| compound | symmetry | system | functional | remark | result | experiment |
|---|---|---|---|---|---|---|
| POF | P2<sub>1</sub>, no. 4 | - | rVV10 | - | computed band-gap energy 3.89 eV | - |
| gallium(III) sulfide | I4<sub>1</sub>md, no. 109 | [001] axis strained uniaxially by -2% | PET-OMat-S+D3(BJ) (machine-learned potential) | - | mean atomic volume 23.6 Å³/atom | unstrained Ga2S3 (Cc): volume 21.34 Å³/atom (294 K, diffraction) |
| Mo2CrRuN4 | P3m1 | P3m1 order with 4% unlike pairs | optB86b-vdW | doubtful: it includes the strain energy of another functional's geometry | energy difference ΔE with respect to the P-3m1 arrangement having 18% dissimilar-atom pairs 20.60 meV per atom | - |
| Pb<sub>8</sub>S<sub>5</sub>Se<sub>3</sub> | Cm, no. 8 | Cm ordered phase, 42% dissimilar pairs | PET-OMat-S (machine-learned potential) | - | bulk modulus 48 GPa | - |
| MoRh<sub>6</sub>Sn | P4/mmm, no. 123 | - | r2SCAN | - | cell length a 3.874 angstrom; lattice parameter c 7.788 angstrom; density 11.82 g cm⁻³; average nearest-neighbor distance ⟨d<sub>NN</sub>⟩ 2.691 angstrom; minimum distance from Mo to its nearest neighbors 2.675 angstrom; maximum distance from Mo to its first-shell neighbors 2.739 angstrom | - |
| ZrTeSe<sub>4</sub> | C2/m, no. 12 | (100) in-plane biaxial strain of -1.5% | rev-vdW-DF2 | doubtful | electron effective mass 0.14 mₑ | - |
| Ba2RuHgN | #123 | - | LDA | - | E<sub>form</sub> -0.55 eV per atom | - |
| LuGa2Al2 | I4/mmm | +1% biaxial strain in the (001) plane | HSE06 | - | density of electronic states g(E) within roughly 0.2 eV on either side of the Fermi level 0.308 states/eV per atom | - |
| lutetium polonide | Fm-3m, no. 225 | - | PBEsol | - | density 10.97 g cm⁻³; average nearest-neighbor distance ⟨d<sub>NN</sub>⟩ 3.074 angstrom; cell length a 6.148 angstrom; average nearest-neighbor distance at the 6-coordinate Lu site 3.074 angstrom | a = 6.159 Å (NaCl type, 298 K) |
| lead pyrotantalate | C2/m, no. 12 | - | r2SCAN | - | electron effective mass 1.06 mₑ | - |
| Cd<sub>2</sub>SiGeO<sub>6</sub> | R-3, no. 148 | R-3 ordered phase, 100% dissimilar pairs | MACE-MPA-0+D3(BJ) (machine-learned potential) | - | polycrystalline transverse sound velocity 2.991 km/s; Θ<sub>D</sub> (elastic) 449.4 K | - |
| Pb<sub>2</sub>Sn<sub>2</sub>ZnS<sub>5</sub> | R3m, no. 160 | - | BEEF-vdW | - | density of electronic states g(E) within roughly 0.2 eV on either side of the Fermi level 0.026 states/eV per atom | - |
| Ru<sub>3</sub>Ge | P6<sub>3</sub>/mmc, no. 194 | - | PBEsol | - | lowest optical phonon frequency at Γ (imaginary shown as negative) -114.4 cm-1 | - |
| MgSnBr<sub>6</sub> | R-3, no. 148 | - | DD-PBE0 | - | computed band-gap energy 2.63 eV | - |
| Ru<sub>2</sub>CuAl<sub>6</sub> | C2/c, no. 15 | - | r2SCAN | - | density of electronic states g(E) within roughly 0.4 eV on either side of the Fermi level 0.453 states/eV per atom; total energy with respect to the Immm-ordered phase 0.014 meV per atom | - |
| Ti<sub>5</sub>MoFe<sub>6</sub> | Immm, no. 71 | [100] axis strained uniaxially by +3.6% | PBEsol | - | density of electronic states g(E) within roughly 0.4 eV on either side of the Fermi level 0.851 states/eV per atom; spin polarization around the Fermi energy 31.35 %; maximum site-projected spin moment 0.561 μ_B; strain energy E<sub>s</sub> 9.620 meV per atom; uniaxial stress σ (positive in tension) 7.306 GPa | - |
| TaMnRhPt | Pmmm, no. 47 | uud spin arrangement | r2SCAN | - | maximum site-projected spin moment 3.450 μ_B | - |
| ZrTaNi<sub>2</sub>Au<sub>2</sub>Al<sub>2</sub> | P3m1, no. 156 | - | PET-OMat-S (machine-learned potential) | - | elastic stiffness c44 67.05 GPa; Poisson's ratio (Voigt–Reuss–Hill average) 0.315; polycrystalline longitudinal elastic wave velocity v<sub>l</sub> 4.674 km/s; polycrystalline transverse sound velocity 2.428 km/s; Θ<sub>D</sub> (elastic) 319.3 K | - |
| Ni2Ge | Pnma | - | r2SCAN | - | density of electronic states g(E) within roughly 0.4 eV on either side of the Fermi level 0.436 states/eV per atom | - |
| Sn<sub>5</sub>Te<sub>6</sub> | R-3m, no. 166 | - | SCAN+rVV10 | doubtful: it includes the strain energy of another functional's geometry | E<sub>form</sub> -0.20 eV per atom | - |
| HfSn<sub>2</sub>S<sub>2</sub>Te<sub>2</sub>Se<sub>2</sub> | C2/m, no. 12 | - | rev-vdW-DF2 | - | mean atomic volume 27.6 Å³/atom | - |
| BAl<sub>3</sub>P<sub>2</sub>As<sub>2</sub> | Cmm2, no. 35 | - | LDA | - | computed min. direct gap 0.773 eV | - |
| CaCoPd<sub>2</sub>Ga<sub>4</sub> | R-3m, no. 166 | - | PBEsol | - | mean atomic volume 16.5 Å³/atom | - |
| Co2In3 | P-3m1 | - | rMS-RPBEl | doubtful | E<sub>form</sub> 0.07 eV per atom | - |